{"compound": "NaCl-type tin monotelluride", "method": "rVV10+SOC", "volume [Å³/atom]": 33.7, "observed": "volume = 31.11 Å³/atom (diffraction)"}
{"compound": "YNiGe2", "space_group": "Amm2", "method": "r2SCAN", "volume [Å³/atom]": 20.3}
{"compound": "SrMnRhP2 (strontium manganese rhodium phosphide)", "space_group": "I-4m2", "method": "PBEsol", "remark": "without LO-TO splitting", "top optical phonon [cm-1]": 400}
{"compound": "NbVBr6", "space_group": "I4/mmm", "method": "BLYP", "volume [Å³/atom]": 36.9}
{"compound": "As1 In6 N1 P4", "space_group": "P3m1", "method": "PBEsol", "lowest optical phonon at the zone centre (negative if imaginary) [cm⁻¹]": 30.51}
{"compound": "SnMoS4 (tin molybdenum sulfide)", "space_group": "Cm", "system": "biaxially strained by +4.5% in the (100) plane, cell otherwise fixed", "method": "r2SCAN+rVV10", "remark": "without LO-TO splitting", "top optical phonon [cm-1]": 368}
{"compound": "Cl2 F1 Lu1", "space_group": "C2/c", "method": "PBEsol", "computed band gap [eV]": 4.86}
{"compound": "ZnHfBi intermetallic", "space_group": "P4/nmm", "method": "HSE06", "remark": "without LO-TO splitting", "top optical phonon [cm-1]": 176}
{"compound": "Pt2AgCu5 intermetallic", "space_group": "I4/mmm", "method": "HSE06", "density of states within about 0.2 eV of the Fermi level [states/eV per atom]": 0.232}
{"compound": "Y2ZrScSn4 intermetallic", "space_group": "Cm", "method": "vdW-DF-cx", "density of states within about 0.4 eV of the Fermi level [states/eV per atom]": 0.512, "energy of mixing from YScSn2 and YZrSn2 in the Amm2 structure [meV/atom]": -2.228}
{"compound": "AgGa2Ge", "space_group": "P4/mmm", "method": "PBEsol", "remark": "without LO-TO splitting", "top optical phonon [cm-1]": 152}
{"compound": "BaCu2As2 (barium copper arsenide)", "space_group": "P4/nmm", "method": "r2SCAN+SOC", "computed band gap [eV]": 0.00}
{"compound": "LaMnPb intermetallic", "space_group": "P4/nmm", "method": "LDA", "remark": "not the ground state", "net moment [μB/atom]": 1.20}
{"compound": "Ba1 Br2 Mg1 O2 Pb1", "space_group": "Cm", "method": "r2SCAN+rVV10", "hole mass (harmonic mean over directions) [m_e]": 2.036}
{"compound": "Cu1 In2 P1 S2", "space_group": "I-4m2", "method": "r2SCAN", "remark": "doubtful: the gap is so narrow that the bands may be inverted", "hole mass (harmonic mean over directions) [m_e]": 0.172}
{"compound": "SrLaAu2Sb2 (strontium lanthanum gold antimonide)", "space_group": "P-3m1", "method": "r2SCAN", "remark": "doubtful", "Drude plasma energy (along c) [eV]": 1.186, "resistivity times mean free path, ρλ (along c) [10⁻¹⁶ Ω m²]": 112.2}
{"compound": "TiV3In2C2 (titanium vanadium indium carbide)", "space_group": "P3m1", "method": "HSE06", "computed band gap [eV]": 0.00}
{"compound": "La2AuCuGe2 (lanthanum gold copper germanide)", "space_group": "P-6m2", "method": "HSE06", "computed band gap [eV]": 0.00}
{"compound": "C3 Hf2 N1 Ti4", "space_group": "C2", "method": "r2SCAN", "volume [Å³/atom]": 13.0}
{"compound": "LaCeIr2Ga6 intermetallic", "space_group": "Amm2", "system": "under biaxial strain of +2% in the (001) plane", "method": "PBEsol", "density of states within about 0.2 eV of the Fermi level [states/eV per atom]": 1.028, "energy relative to the unstrained cell [meV/atom]": 4.360, "mean in-plane stress, positive in tension [GPa]": 1.623}
{"compound": "Cs2KAc3Te6 (cesium potassium actinium telluride)", "space_group": "C2/m", "method": "LDA (VWN)", "computed smallest direct gap [eV]": 1.982}
{"compound": "La3In2Ga intermetallic", "space_group": "P-3m1", "method": "HSE06", "volume [Å³/atom]": 29.6}
{"compound": "B1 Ca3 N3", "space_group": "P4/mmm", "method": "r2SCAN", "energy of formation [eV/atom]": -1.27}
{"compound": "beryllia", "space_group": "P4_2/mnm", "method": "WC", "energy of formation [eV/atom]": -2.78, "observed": "BeO (P63mc): formation enthalpy = -610 kJ/mol (298 K)"}
{"compound": "O8 Se3 Te1", "space_group": "C2", "method": "MS-B86bl", "remark": "doubtful: the cell and its end members may not have kept one structure", "energy of mixing from TeO2 and SeO2 in the P41212 structure [meV/atom]": -4.113}
{"compound": "YTiF6 (yttrium titanium fluoride)", "space_group": "Fm-3m", "method": "LDA", "net moment [μB/atom]": 0.12}
{"compound": "Pb1 S1 Se1 Sn1", "space_group": "P2/m", "system": "under biaxial strain of +1.6% in the (010) plane", "method": "r2SCAN+rVV10+SOC", "energy relative to the unstrained cell [meV/atom]": 4.208, "mean in-plane stress, positive in tension [GPa]": 1.524}
{"compound": "ZrTiSnS6 (zirconium titanium tin sulfide)", "space_group": "P3m1", "method": "HSE06+D3(BJ)", "energy of formation [eV/atom]": -1.33}
{"compound": "Ba2NiZn intermetallic", "space_group": "R3m", "method": "PET-OMat-S (machine-learned potential)", "energy of formation [eV/atom]": -0.12}
{"compound": "CrAs2", "space_group": "Pnnm", "method": "PBEsol", "remark": "not the ground state", "net moment [μB/atom]": 0.67}
{"compound": "RbBrF6", "space_group": "R-3m", "method": "TPSSh", "computed smallest direct gap [eV]": 5.025}
{"compound": "Zn5STe4", "space_group": "R3m", "system": "+3.38% shear strain between [11-20] and [0001]", "method": "Stillinger-Weber (force field)", "remark": "without LO-TO splitting", "top optical phonon [cm-1]": 400}